| Crystal | Symmetry | Case | Functional | Remark | Result | expt. |
|---|---|---|---|---|---|---|
| TiPdZn2 | Fm-3m | +2.4% strain along [110], no Poisson relaxation | AM05 | - | calculated band gap 0.00 eV | - |
| ScCu2InO4 | C2/m | - | PBE+U | doubtful | mh* (harmonic average over directions) 3.279 mₑ | - |
| VMoSTe3 | P3m1 | - | r2SCAN | doubtful: it includes the strain energy of another functional's geometry | heat of formation -0.45 eV/atom | - |
| In2GaAlN4 | Pm | under uniaxial strain of +1% in the [010] direction | PBEsol | - | effective mass of electrons 0.10 mₑ | - |
| WVS2Se2 | P3m1 | - | PBE+D3(BJ) | - | ρ 6.931 g/cm3; mean NN distance 2.417 angstrom; unit-cell parameter a 3.214 angstrom; c 12.24 angstrom; mean bond length between the V site and its 6 nearest neighbours 2.409 angstrom | - |
| CdHgCl4 | C2/m | - | PBE+D3(BJ) | - | ρ 4.914 g/cm3; mean NN distance 2.662 angstrom; unit-cell parameter a 11.90 angstrom; b-axis length 3.892 angstrom; c 6.757 angstrom; conventional unit cell angle β 100.8 ° | - |
| cubic perovskite BZO | - | - | GW (G0W0 from PBE) | - | calculated min. direct gap 4.848 eV | smallest direct gap = 5.3 eV (cubic perovskite, Gamma-Gamma) |
| TiTaCoAl3 | Amm2 | +2.25% biaxial strain in the (010) plane, other dimensions held | WC | - | N(E) within ~0.2 eV of EF 0.484 states/eV per atom | - |
| T2-Ta5B2Si | I4/mcm | - | r2SCAN | - | N(E) within ~0.4 eV of EF 0.317 states/eV per atom | - |
| Ga2SeS | P-6m2 | - | PBE+D3(BJ) | - | mean NN distance 2.417 angstrom; unit-cell parameter a 3.694 angstrom; mean bond length between the Ga site and its 4 nearest neighbours 2.428 angstrom | - |
| KNbSe3 | R3m | - | LDA | doubtful: the cell is unstable against strain in DFT | single-crystal elastic constant C11 37.57 GPa; single-crystal elastic constant C12 92.25 GPa; single-crystal elastic constant C13 38.79 GPa; single-crystal elastic constant C33 71.49 GPa; single-crystal elastic constant C44 -141.1 GPa | - |
| ZnO (zinc(II) oxide) | R-3m | fixed NiO cell | LDA | - | effective mass of electrons 0.25 mₑ | unstrained ZnO (wurtzite, P63mc): electron mass = 0.28 m_e (isotropic) |
| K3NaTe2O6 | P-3 | -3.6% equibiaxial strain in (0001) | MACE-MPA-0 (machine-learned potential) | - | strain energy Es 13.05 meV atom⁻¹; average in-plane stress (tensile positive) -3.201 GPa | - |
| L21 TiCo2Sn | - | - | PBE | - | unit-cell parameter a 6.089 angstrom; ρ 8.370 g/cm3; mean NN distance 2.636 angstrom | a = 6.06 Å (AlCu2Mn type, powder), density = 8.49 g/cm³ (AlCu2Mn type, X-ray density) |
| Ag11CuSn4 | Amm2 | - | PBEsol | - | heat of formation -0.03 eV/atom | - |
| ScAu2 | P6/mmm | pressurized to 3 GPa | rSCAN | - | N(E) within ~0.2 eV of EF 0.705 states/eV per atom; average band velocity magnitude at EF 4.493 10⁵ m/s | - |
| Ag4In | P-6m2 | +2.4% biaxial strain in the (0001) plane | PBEsol | - | unit-cell parameter a 3.059 angstrom; c 22.72 angstrom; ρ 9.854 g/cm3; mean NN distance 2.866 angstrom; shortest bond length from Ag to its first coordination sphere 2.833 angstrom; largest Ag–ligand distance in the first coordination shell 3.059 angstrom | - |
| YScGaN3 | Imm2 | - | mBJ | - | effective mass of electrons 0.47 mₑ | - |
| Ge2SnSiO8 | Pmmm | - | SevenNet-0 (machine-learned potential) | - | minimum optical phonon frequency ω_min at the Γ point (imaginary modes negative) 105.3 cm^-1 | - |
| Sc2InGa3N6 | Amm2 | - | LDA | - | effective mass of electrons 0.13 mₑ | - |
| AuGaGeSe4 | I-4 | - | PET-OMat-S+D3(BJ) (machine-learned potential) | without LO-TO splitting | highest-frequency Γ mode without LO–TO splitting 274 cm^-1 | - |
| HfCrN2 | Pmm2 | - | PET-OMat-S (machine-learned potential) | - | shear modulus (VRH average) 157.4 GPa; Young's modulus E in the Hill approximation 384.4 GPa; Poisson's ratio from the Hill-averaged bulk and shear moduli 0.221; longitudinal sound velocity vl (polycrystalline) 6.397 km/s; shear sound speed (polycrystalline) 3.827 km/s; Debye temperature ΘD from the average sound velocity 585.5 K | - |
| In3P2As | P3m1 | - | GFN1-xTB (tight binding) | - | V/N 27.0 Å^3/atom | - |
| InS (indium(II) sulfide) | P-6m2 | +3% equibiaxial strain in (0001) | PBE+D3(BJ) | - | strain perpendicular to the (0001) plane -2.449 % | - |
| GeSi3O8 | P3 | pressurized to 6 GPa | r2SCAN+D3(BJ) | - | calculated min. direct gap 5.658 eV | - |
| Ni3Te2 | P2_1/m | -0.5% equibiaxial strain in (001) | PBEsol | - | unit-cell parameter a 5.972 angstrom; b-axis length 3.722 angstrom; c 7.447 angstrom; ρ 8.658 g/cm3; mean NN distance 2.496 angstrom; shortest bond length from Ni to its first coordination sphere 2.475 angstrom | Ni3Te2 (P21/m): a = 7.538, b = 3.793, c = 6.088 Å (database entry of the structure in J. Alloys Compd. 376, on the paper's own axes) |
| Sn8S3Se5 | C2/m | on the lattice of Ge8S3Se5 | r2SCAN | - | mean NN distance 2.738 angstrom; mean bond length between the Sn site and its 6 nearest neighbours 2.767 angstrom | - |
| SrCaF4 | P4/mmm | - | r2SCAN | - | calculated band gap 7.64 eV | - |
| GeSiC2 | P3m1 | - | LDA | - | heat of formation 0.07 eV/atom | - |
| RuCoNi | I4mm | - | SevenNet-l3i5 (machine-learned potential) | - | shear modulus (VRH average) 91.45 GPa; Young's modulus E in the Hill approximation 243.5 GPa; single-crystal elastic constant C11 381.7 GPa; single-crystal elastic constant C12 111.7 GPa; single-crystal elastic constant C13 221.8 GPa; single-crystal elastic constant C33 297.1 GPa | - |
| CrMnSe2 | Imm2 | on the lattice of CrMnTe2 | LDA | - | net magnetization 2.06 Bohr magnetons per atom | - |
| zincblende lead sulphide | - | - | GW (G0W0 from PBE) | - | calculated min. direct gap 1.751 eV | PbS (rocksalt, Fm-3m): smallest direct gap = 0.41 eV (300 K) |